{"compound": "(001) ordered Sn0.5Ge0.5O2 surface", "space_group": "P2_1/c, #14", "system": "10.2 Å film", "method": "DFT (PBE)", "VBM depth below vacuum [eV]": 7.16}
{"compound": "(0001) SnO2 surface", "space_group": "P3_221, #154", "system": "8.3 Å film", "method": "hybrid DFT (HSE06)", "VBM depth below vacuum [eV]": 8.56, "expt.": "SnO2 (P42/mnm): ionisation energy 7.9 eV (valence band maximum relative to vacuum)"}
{"compound": "(010) Ge2N2O surface", "space_group": "Cmc2_1, #36", "system": "8.7 Å film", "method": "DFT (PBEsol)", "VBM depth below vacuum [eV]": 6.62}
{"compound": "HfSSe", "space_group": "P-3m1, #164", "system": "nanosheet, 2 layers", "method": "DFT-LDA", "remark": "doubtful", "VBM depth below vacuum [eV]": 5.84}
{"compound": "(11-20) GaBP2 surface", "space_group": "P3m1, #156", "system": "7.0 Å film", "method": "HSE06@PBE", "VBM depth below vacuum [eV]": 5.57}
{"compound": "(010) TiO2 surface", "space_group": "Pnma, #62", "system": "5.7 Å film", "method": "DFT (PBE)", "VBM depth below vacuum [eV]": 7.81, "expt.": "TiO2 (anatase, I41/amd): ionisation energy 7.3 eV (valence band maximum relative to vacuum)"}
{"compound": "Hg6Si2O7", "system": "nanosheet", "method": "DFT (PBE)", "VBM depth below vacuum [eV]": 5.65}
{"compound": "(100) VAlO4 surface", "space_group": "I-4m2, #119", "system": "7.4 Å film", "method": "PBEsol+U", "VBM depth below vacuum [eV]": 7.96}
{"compound": "Bi6Sb2Se7S5", "system": "sheet", "method": "DFT (PBE)", "remark": "doubtful", "VBM depth below vacuum [eV]": 5.85}
{"compound": "(10-10) ZnO surface", "system": "5.7 Å film", "method": "PBE+D3", "VBM depth below vacuum [eV]": 5.85, "expt.": "ionisation energy 8 eV ((10-10) face)"}
{"compound": "1T-HfS2", "space_group": "P-3m1, #164", "system": "nanosheet, 4 layers", "method": "DFT-LDA", "VBM depth below vacuum [eV]": 6.49}
{"compound": "(10-10) WZ InAs surface", "system": "11.2 Å film", "method": "PBE0+D3(BJ)", "VBM depth below vacuum [eV]": 5.56, "expt.": "InAs (F-43m): ionisation energy 5.3 eV (photoemission threshold)"}